Calculated properties

Task: estimate the r2SCAN+rVV10 shifted to the HSE06 gap result for Cl6 Mg1 Rb4 in R-3c, #167.
Answer: refractive index extrapolated to infinite wavelength 1.60, clamped-ion dielectric permittivity ε(∞) 2.55, optical constant n at 589 nm 1.61, birefringence Δn at long wavelengths 0.008, optical anisotropy Δn (589 nm) 0.009 and Abbe number V_d 52

Task: estimate the r2SCAN+rVV10 shifted to the HSE06 gap result for C10H11ClO3 in Cc, #9.
Answer: refractive index extrapolated to infinite wavelength 1.73, clamped-ion dielectric permittivity ε(∞) 3.00, optical constant n at 589 nm 1.77, birefringence Δn at long wavelengths 0.214, optical anisotropy Δn (589 nm) 0.239 and Abbe number V_d 28

Task: estimate the r2SCAN shifted to the HSE06 gap result for Ca1 Cu1 O3 Sr1 in C2/m, #12.
Answer: refractive index extrapolated to infinite wavelength 2.12, clamped-ion dielectric permittivity ε(∞) 4.48, optical constant n at 589 nm 2.25, birefringence Δn at long wavelengths 0.610, optical anisotropy Δn (589 nm) 0.856 and direct absorption onset at α = 1 μm⁻¹ 3.50 eV

Q: What does r2SCAN+rVV10 shifted to the HSE06 gap give for KGa2UCl8 in P2/m?
A: The refractive index extrapolated to infinite wavelength is 1.98, the clamped-ion dielectric permittivity ε(∞) is 3.93, the optical constant n at 589 nm is 1.62, the birefringence Δn at long wavelengths is 0.081, the optical anisotropy Δn (589 nm) is 0.339 and the direct absorption onset at α = 1 μm⁻¹ is 1.58 eV.

Q: What does r2SCAN+rVV10 shifted to the HSE06 gap give for Ca2Ag3USe6 in C2/m?
A: The refractive index extrapolated to infinite wavelength is 2.90, the clamped-ion dielectric permittivity ε(∞) is 8.43, the optical constant n at 589 nm is 3.29, the birefringence Δn at long wavelengths is 0.025, the optical anisotropy Δn (589 nm) is 0.308 and the direct absorption onset at α = 1 μm⁻¹ is 1.62 eV.

Task: estimate the r2SCAN+U+rVV10 shifted to the HSE06 gap result for Cd1 Cl6 Rb2 V1 in Fm-3m, #225.
Answer: refractive index extrapolated to infinite wavelength 1.75, clamped-ion dielectric permittivity ε(∞) 3.06, optical constant n at 589 nm 1.77, Abbe number V_d 40, direct absorption onset at α = 1 μm⁻¹ 5.42 eV and calculated absorption onset relative to the band gap 2.48 eV

Task: estimate the r2SCAN+rVV10 shifted to the HSE06 gap result for Cl1 H2 Li1 in Amm2, #38.
Answer: refractive index extrapolated to infinite wavelength 1.44, clamped-ion dielectric permittivity ε(∞) 2.08, optical constant n at 589 nm 1.46, birefringence Δn at long wavelengths 0.042, optical anisotropy Δn (589 nm) 0.043 and Abbe number V_d 54

Task: estimate the r2SCAN+rVV10 shifted to the HSE06 gap result for Ag1 As1 Ba1 in P-6m2, #187.
Answer: refractive index extrapolated to infinite wavelength 3.41, clamped-ion dielectric permittivity ε(∞) 11.6, optical constant n at 589 nm 4.19, birefringence Δn at long wavelengths 0.727, optical anisotropy Δn (589 nm) 0.817 and direct absorption onset at α = 1 μm⁻¹ 0.71 eV

Task: estimate the r2SCAN shifted to the HSE06 gap result for Cs2 Ir1 K1 O6 in Fm-3m, #225.
Answer: refractive index extrapolated to infinite wavelength 2.47, clamped-ion dielectric permittivity ε(∞) 6.10, optical constant n at 589 nm 3.29, direct absorption onset at α = 1 μm⁻¹ 1.80 eV, calculated absorption onset relative to the band gap 0.26 eV and direct absorption onset at α = 10 μm⁻¹ 2.09 eV

Q: What does r2SCAN shifted to the HSE06 gap give for arsenopyrite-type iridium dinitride?
A: The refractive index extrapolated to infinite wavelength is 3.80, the clamped-ion dielectric permittivity ε(∞) is 14.4, the optical constant n at 589 nm is 4.92, the birefringence Δn at long wavelengths is 0.477, the optical anisotropy Δn (589 nm) is 1.710 and the direct absorption onset at α = 1 μm⁻¹ is 1.83 eV.

Task: estimate the r2SCAN+rVV10 shifted to the HSE06 gap result for F4 O2 Zn2 in C2/m, #12.
Answer: refractive index extrapolated to infinite wavelength 1.47, clamped-ion dielectric permittivity ε(∞) 2.17, optical constant n at 589 nm 1.48, birefringence Δn at long wavelengths 0.063, optical anisotropy Δn (589 nm) 0.065 and Abbe number V_d 64

Q: What does r2SCAN shifted to the HSE06 gap give for C2 Eu1 Na1 O6 in Pmc2_1, #26?
A: The refractive index extrapolated to infinite wavelength is 1.90, the clamped-ion dielectric permittivity ε(∞) is 3.60, the optical constant n at 589 nm is 2.35, the birefringence Δn at long wavelengths is 0.348, the optical anisotropy Δn (589 nm) is 0.669 and the direct absorption onset at α = 1 μm⁻¹ is 2.27 eV.

Q: What does r2SCAN+rVV10 shifted to the HSE06 gap give for hafnium(IV) chloride in C2/c, #15?
A: The refractive index extrapolated to infinite wavelength is 1.87, the clamped-ion dielectric permittivity ε(∞) is 3.50, the optical constant n at 589 nm is 1.91, the birefringence Δn at long wavelengths is 0.077, the optical anisotropy Δn (589 nm) is 0.087 and the Abbe number V_d is 30.

Task: estimate the r2SCAN+U shifted to the HSE06 gap result for Nb3 O24 P6 V1 in P1, #1.
Answer: refractive index extrapolated to infinite wavelength 1.80, clamped-ion dielectric permittivity ε(∞) 3.24, optical constant n at 589 nm 1.86, birefringence Δn at long wavelengths 0.017, optical anisotropy Δn (589 nm) 0.024 and direct absorption onset at α = 1 μm⁻¹ 2.73 eV

Q: What does r2SCAN+U shifted to the HSE06 gap give for Na2 O7 Ra1 U2 in I4/mmm, #139?
A: The refractive index extrapolated to infinite wavelength is 1.95, the clamped-ion dielectric permittivity ε(∞) is 3.79, the optical constant n at 589 nm is 1.99, the birefringence Δn at long wavelengths is 0.033, the optical anisotropy Δn (589 nm) is 0.030 and the Abbe number V_d is 31.

Task: estimate the r2SCAN shifted to the HSE06 gap result for Ge1 O8 Rb3 Tl3 in R-3m, #166.
Answer: refractive index extrapolated to infinite wavelength 2.01, clamped-ion dielectric permittivity ε(∞) 4.05, optical constant n at 589 nm 2.11, birefringence Δn at long wavelengths 0.157, optical anisotropy Δn (589 nm) 0.182 and direct absorption onset at α = 1 μm⁻¹ 2.85 eV

Task: estimate the r2SCAN shifted to the HSE06 gap result for Bi1 Cu2 O6 P1 in Pnma, #62.
Answer: refractive index extrapolated to infinite wavelength 2.01, clamped-ion dielectric permittivity ε(∞) 4.06, optical constant n at 589 nm 2.07, birefringence Δn at long wavelengths 0.156, optical anisotropy Δn (589 nm) 0.190 and Abbe number V_d 22

Task: estimate the r2SCAN+rVV10 shifted to the HSE06 gap result for K2C6O4Br2·2H2O in P2_1/c, #14.
Answer: refractive index extrapolated to infinite wavelength 1.88, clamped-ion dielectric permittivity ε(∞) 3.53, optical constant n at 589 nm 2.04, birefringence Δn at long wavelengths 0.478, optical anisotropy Δn (589 nm) 0.599 and direct absorption onset at α = 1 μm⁻¹ 2.30 eV

Q: What does r2SCAN+U+rVV10 shifted to the HSE06 gap give for RbYCoCl6 in C2?
A: The refractive index extrapolated to infinite wavelength is 1.67, the clamped-ion dielectric permittivity ε(∞) is 2.79, the optical constant n at 589 nm is 1.69, the birefringence Δn at long wavelengths is 0.019, the optical anisotropy Δn (589 nm) is 0.021 and the Abbe number V_d is 40.

Q: What does r2SCAN shifted to the HSE06 gap give for calcium thiosilicate in Ama2, #40?
A: The refractive index extrapolated to infinite wavelength is 2.17, the clamped-ion dielectric permittivity ε(∞) is 4.72, the optical constant n at 589 nm is 2.25, the birefringence Δn at long wavelengths is 0.039, the optical anisotropy Δn (589 nm) is 0.043 and the Abbe number V_d is 22.

Task: estimate the r2SCAN+U+rVV10 shifted to the HSE06 gap result for dicesium manganese tetrachloride in P2_1/m, #11.
Answer: refractive index extrapolated to infinite wavelength 1.65, clamped-ion dielectric permittivity ε(∞) 2.73, optical constant n at 589 nm 1.67, birefringence Δn at long wavelengths 0.012, optical anisotropy Δn (589 nm) 0.013 and Abbe number V_d 44

Task: estimate the r2SCAN+U shifted to the HSE06 gap result for Mn1 O5 Sr2 Y1 in Cmc2_1, #36.
Answer: refractive index extrapolated to infinite wavelength 1.95, clamped-ion dielectric permittivity ε(∞) 3.79, optical constant n at 589 nm 2.00, birefringence Δn at long wavelengths 0.097, optical anisotropy Δn (589 nm) 0.100 and Abbe number V_d 21

Q: What does r2SCAN+rVV10 shifted to the HSE06 gap give for MoTe2 in P-6m2?
A: The refractive index extrapolated to infinite wavelength is 3.79, the clamped-ion dielectric permittivity ε(∞) is 14.3, the optical constant n at 589 nm is 4.86, the birefringence Δn at long wavelengths is 0.833, the optical anisotropy Δn (589 nm) is 1.429 and the direct absorption onset at α = 1 μm⁻¹ is 1.43 eV.
As measured, MoTe2 (2H, P63/mmc) has a refractive index of 3.3 (at 1550 nm, along c, spectroscopic ellipsometry) and an electronic permittivity of 8.4 (along c, 77 K, derived from reflectance at 1.6 um, liquid-nitrogen temperature). As measured, MoTe2 (P63/mmc) has a size of the birefringence of 1.54 (roughly, negative, for light of 1,550 nm, by spectroscopic ellipsometry, on exfoliated multilayer flakes).

Task: estimate the r2SCAN shifted to the HSE06 gap result for LiLa2CuO2Te2 in P-4m2.
Answer: refractive index extrapolated to infinite wavelength 2.55, clamped-ion dielectric permittivity ε(∞) 6.49, optical constant n at 589 nm 2.73, birefringence Δn at long wavelengths 0.053, optical anisotropy Δn (589 nm) 0.078 and direct absorption onset at α = 1 μm⁻¹ 2.81 eV